Calculated properties

The (101) surface of V8W (space group I4/mmm) (5.7 Å film) was studied in HSEsol, where its calculated VBM–CBM gap equals 0.00 eV.
ScHfCu(110) (space group I4mm) (d_slab = 8.9 Å) was studied in HSE06, where its calculated VBM–CBM gap equals 0.00 eV.
Within HSE06, FrGaSSe (space group P-1) is found to have a calculated VBM–CBM gap of 3.55 eV.
Within HSE06, Sc2Cu2In(100) (space group P4/mbm) (d_slab = 7.1 Å) is found to have a calculated VBM–CBM gap of 0.00 eV.
Co4PtNi2 (space group Cm) was studied in PBEsol+DMFT, where its calculated VBM–CBM gap equals 0.00 eV.
Within HSE06, CuInTeS (space group P1) is found to have a calculated VBM–CBM gap of 0.47 eV.
Within HSEsol+SOC, Ag5F3Br2(100) (space group C2/m) (d_slab = 5.1 Å) is found to have a calculated VBM–CBM gap of 2.27 eV.
Within HSE03, a (111) film of La6In2N (thickness: approx. 12 Å, indexing: ordered cell, substitution: Tl for outermost In) is found to have a calculated VBM–CBM gap of 0.00 eV.
Cu8Sb (space group I4/mmm) was studied in r2SCAN, where its calculated VBM–CBM gap equals 0.00 eV.
Within HSE06+D3, BiSeBr (space group P3m1) is found to have a calculated VBM–CBM gap of 1.93 eV. In the lab, BiSeBr (Pnma) shows a band gap of 1.5 eV (experimental value quoted from Springer Materials).
Within N12, Fe4CoSi(110) (space group P4/mmm) (d_slab = 7.9 Å) is found to have a calculated VBM–CBM gap of 0.00 eV.
Within LDA, the (110) surface of Co3Al (space group Fm-3m) (7.9 Å film) is found to have a calculated VBM–CBM gap of 0.00 eV.